Calculated properties

Calculations on triclinic C₁₄H₁₄N₄O₄ [P1̄] (+1.5% (001) biaxial strain) with PBEsol+D3(BJ) yield a calculated band gap of 1.5 eV.
With HSE06, we obtain for tetragonal ordered Mg₀.₁₂₅Hg₀.₈₇₅Te [I4̄2m] a calculated band gap of 0.3 eV.
Calculations on cubic Li₂O₈Ti₃Zn [P2₁3] with LDA yield a calculated band gap of 3.1 eV.
With SOGGA, we obtain for cubic Ni₇Si [Fm3̄m] (under uniaxial strain of -1.2% in the [111] direction) a calculated band gap of 0.0 eV.
Calculations on Hg3Zn3S4Se2 [P3m1] (-1.5% uniaxial strain along [11-20]) with LDA yield a calculated band gap of 0.0 eV.
Calculations on cubic Hf₃Sn [Pm3̄n] with HSE12s yield a calculated band gap of 0.0 eV.
Calculations on rhombohedral Cu₆Ge [R3̄m] (constrained to the Cu₆Sn lattice) with PBEsol yield a calculated band gap of 0.0 eV.
With PBEsol, we obtain for rhombohedral MnTe₄Zn₃ [R3m] (collinear up-up-down state) a calculated band gap of 0.7 eV.
With vdW-DF-cx, we obtain for trigonal NbSSe₅Ti₂ [P3m1] (+3% (0001) biaxial strain, out-of-plane dimension fixed) a calculated band gap of 0.0 eV.
With r²SCAN+rVV10, we obtain for tetragonal PTa [I4₁md] (under uniaxial strain of -1% in the [001] direction) a calculated band gap of 0.0 eV. As measured, unstrained PTa (I41md) has a band gap of 0 eV (metallic, no gap).
With r²SCAN, we obtain for tetragonal BiGaIn₆ [P4/mmm] (+3% (100) biaxial strain, out-of-plane dimension fixed) a calculated band gap of 0.0 eV.
Calculations on orthorhombic Cd₃Mg₂S₃Se₂ [Imm2] with r²SCAN+rVV10 yield a calculated band gap of 1.8 eV.